With evGW0@r²SCAN, we obtain for monoclinic ZrO2 (space group P21/c) (-1.2% uniaxial strain along [010]) a theoretical lowest direct band-gap energy E_dir of 5.564 eV. When unstrained ZrO2 (monoclinic, P21/c) is measured, the smallest direct gap is 5.3 eV (electron energy loss spectroscopy).
Calculations on ordered Sn₀.₂₅Si₀.₂₅Ge₀.₅ (space group P-4m2) with r2SCAN yield a theoretical lowest direct band-gap energy E_dir of 0.372 eV.
With HSE06, we obtain for As1 O4 Ta1 (space group Cm) a theoretical lowest direct band-gap energy E_dir of 4.227 eV.
Calculations on Pd1 Rb2 Se1 Te1 (space group Imm2) with r²SCAN0 yield a theoretical lowest direct band-gap energy E_dir of 3.064 eV.
Calculations on S3 Se3 Sn1 W2 (space group Cm) (biaxially strained by +0.8% in the (001) plane) with r²SCAN+D3(BJ) yield a theoretical lowest direct band-gap energy E_dir of 0.522 eV.
Calculations on Cu3PSe4 (space group I-42m) with HSE06 yield a theoretical lowest direct band-gap energy E_dir of 1.268 eV and a directionally averaged hole effective mass (harmonic mean) of 0.304 m0. In experiments on Cu3PSe4 (Pmn21), the band gap is 1.4 eV (powder, 295 K, diffuse reflectance).
Calculations on Al1 C1 N1 Si1 (space group P3m1) with DD-r²SCANH yield a theoretical lowest direct band-gap energy E_dir of 5.950 eV.
With vdW-DF3-opt2, we obtain for O8 Sb1 V2 Y1 (space group I-4m2) a theoretical lowest direct band-gap energy E_dir of 2.560 eV.
With DSH, we obtain for Br2 Pt1 Te1 (space group P2₁/m) a theoretical lowest direct band-gap energy E_dir of 2.116 eV.
With optB88-vdW, we obtain for ordered YAgSe₁.₅S₀.₅ (space group Cm) (at p = 6 GPa) a theoretical lowest direct band-gap energy E_dir of 1.616 eV.
Calculations on yttrium sulfide (space group C2/m) with r2SCAN yield a theoretical lowest direct band-gap energy E_dir of 2.346 eV. Measurements on Y2S3 (monoclinic, P21/m) find a band gap of 2.58 eV.
With DD-r²SCANH, we obtain for fluorine (space group Cmce) (at p = 2 GPa) a theoretical lowest direct band-gap energy E_dir of 12.13 eV.
With r²SCAN+D4, we obtain for ordered Mg₀.₂₅Hg₀.₂₅Zn₀.₅S (space group R3m) (biaxially strained by +2.4% in the (0001) plane) a theoretical lowest direct band-gap energy E_dir of 1.366 eV.
Calculations on ordered Ge₀.₅SiSn₀.₅PbC₂ (space group P1) (-1% [001] uniaxial strain) with DD-PBE0 yield a theoretical lowest direct band-gap energy E_dir of 1.041 eV.
With HSE06, we obtain for ordered KSnP₀.₅Sb₀.₅ (space group P3m1) (constrained to the Rb₂Sn₂PSb lattice) a theoretical lowest direct band-gap energy E_dir of 0.420 eV.
With HSE06, we obtain for ScZnAlO4 (space group R3m) (+2.4% uniaxial strain along [0001], other dimensions held) a theoretical lowest direct band-gap energy E_dir of 4.860 eV.